With DFT-PBEsol, we obtain for rubidium niobate (space group #221) (lattice parameters set to KNbO3 values) a bulk modulus of 215 GPa. Calculations on TaGeSi (space group I4mm) (-1% uniaxial strain along [110]) with DFT-PBE yield a volume of 16 Å³ per atom. With HSE06@PBE, we obtain for Cs2Pt3S2Se2 (space group #42) (+3% strain applied along the [100] axis) a computed smallest direct gap of 2.506 eV. With MS2, we obtain for In2Ga5As7 (space group #8) (Cm ordering, 33% unlike pairs) (remark: doubtful: it includes the strain energy of another functional's geometry) a formation energy of -0.3 eV per atom. With DFT-PBE, we obtain for Sr2HfSnO6 (space group P4/mmm) (at 1.5 GPa) a change in volume of -0.954 %. Calculations on nickel titanium (space group #129) (+3% isotropic strain within the (001) plane) with DFT (LDA) yield a density of states at the Fermi level of 1.296 states/eV per atom, a mean Fermi velocity of 2.150 10⁵ m/s, an energy relative to the unstrained cell of 17.68 meV/atom and a mean in-plane stress, positive in tension of 7.085 GPa. Calculations on IrPtNi2Si4 (space group #6) (-2% isotropic strain within the (100) plane) with DFT-PBE yield a lattice constant a of 5.442 Å, a lattice constant b of 3.424 Å, a lattice constant c of 5.757 Å, a density of 9.549 g/cm³, a mean distance to the nearest neighbour of 2.348 Å and a shortest distance from Ir to its first shell of neighbours of 2.333 Å. With AM05, we obtain for MgCd3Se2Te2 (space group #156) a volume of 31 Å³ per atom. Calculations on Si9Ge3N16 (space group P1) (-0.5% biaxial strain in the (100) plane) with DFT-PBE (remark: without LO-TO splitting) yield a highest zone-center phonon of 1001 cm⁻¹. In the lab, unstrained SiC (2H, P63mc) shows a band gap of 3.2 eV. With GW (G0W0 from PBE), we obtain for 2H-silicon carbide (+1.2% strain applied along the [1-100] axis) a computed band gap of 3.1 eV. Calculations on Rb2WCl6 (space group #225) (under 0.5 GPa) with DFT-r2SCAN yield a density of states within about 0.2 eV of the Fermi level of 1.203 states/eV per atom. Calculations on an isolated sheet of diphosphorus triselenide (uniaxial strain of +2% in the sheet plane, transverse to the shortest primitive vector) with DFT-PBE yield a computed band gap of 1.7 eV. With DFT-PBEsol, we obtain for PtNiSi2 (space group #31) (under biaxial strain of -3.6% in the (010) plane, other dimensions fixed) a density of states within about 0.2 eV of the Fermi level of 0.265 states/eV per atom. Calculations on Na2HCl (space group #166) with SevenNet-l3i5 (machine-learned potential) yield a lowest optical phonon at the zone centre (negative if imaginary) of 124.0 cm⁻¹. Calculations on TiCo2Al2 (space group #107) with DFT-PBEsol yield a computed band gap of 0.0 eV. When Si3N4 (P63/m) is measured, the volume is 10.40 Å³/atom (295 K, diffraction). Calculations on beta-silicon nitride (P63/m starting geometry) with GFN1-xTB (tight binding) yield a volume of 11 Å³ per atom. With revTPSS, we obtain for CdGeS2 (space group #140) (under biaxial strain of +3.6% in the (001) plane, other dimensions fixed) a density of states at the Fermi level of 0.362 states/eV per atom. With DFT-PBEsol, we obtain for La2RuAlO6 (space group #123) (under 3 GPa) a volume of 11 Å³ per atom. With DFT-r2SCAN, we obtain for GaAlSb2 (space group C2/m) a lowest optical phonon at the zone centre (negative if imaginary) of 36.18 cm⁻¹. With SevenNet-0 (machine-learned potential), we obtain for NiFe (space group #166) (under biaxial strain of +1.5% in the (0001) plane, other dimensions fixed) an energy relative to the unstrained cell of 6.389 meV/atom and a mean in-plane stress, positive in tension of 5.783 GPa. With PBE+U, we obtain for GdCoB4 (space group #55) a lattice constant a of 5.930 Å, a lattice constant b of 11.49 Å and a lattice constant c of 3.417 Å. With rigid-ion Morse (force field), we obtain for ilmenite-type manganese(II) titanate (-1.5% isotropic strain within the (0001) plane) an energy relative to the unstrained cell of 5.885 meV/atom and a mean in-plane stress, positive in tension of -5.705 GPa. Calculations on TiNiSi2 (space group #123) (-1.5% isotropic strain within the (001) plane) with DFT-PBEsol yield a density of states within about 0.2 eV of the Fermi level of 0.498 states/eV per atom, an energy relative to the unstrained cell of 5.870 meV/atom and a mean in-plane stress, positive in tension of -4.665 GPa. Calculations on KLaIrO4 (space group #107) with SevenNet-l3i5 (machine-learned potential) yield an elastic constant C44 of 35.18 GPa. With DFT (LDA), we obtain for InGa3TeSe3 (space group #156) (under 6 GPa) a computed band gap of 0.0 eV. With DFT (LDA), we obtain for Hf3ZrO8 (space group #115) an electron effective mass of 0.86 electron masses. Experimentally, unstrained ZnS (phase not stated) has an electron mass of 0.28 m_e (at Γ). With DFT-r2SCAN, we obtain for 10H-zinc sulphide (space group #186) (-0.8% isotropic strain within the (0001) plane) an electron effective mass of 0.20 electron masses. Calculations on MnFe2Co (space group #65) with rVV10 yield a magnetic moment of 1.7 μB per atom. In experiments on InN (F-43m), the highest zone-centre phonon is 457 cm⁻¹ (film, Raman scattering). Calculations on wurtzite InN (space group P63mc) with GFN1-xTB (tight binding) (remark: without LO-TO splitting) yield a highest zone-center phonon of 432 cm⁻¹. Calculations on TiMoS2Te2 (space group #187) (under biaxial strain of +1.5% in the (0001) plane, other dimensions fixed) with rev-vdW-DF2 yield a density of states within about 0.2 eV of the Fermi level of 0.701 states/eV per atom, an energy relative to the unstrained cell of 3.461 meV/atom and a mean in-plane stress, positive in tension of 1.632 GPa. With DFT-PBE, we obtain for SiGe (space group #6) a density of 3.786 g/cm³, a mean distance to the nearest neighbour of 2.406 Å, a lattice constant a of 6.867 Å, a lattice constant b of 3.972 Å, a lattice constant c of 6.867 Å and a β of the conventional cell of 109.4 °. Calculations on KPb2PCl2 (space group #187) (under 2 GPa) with r2SCAN0 yield a computed band gap of 1.2 eV.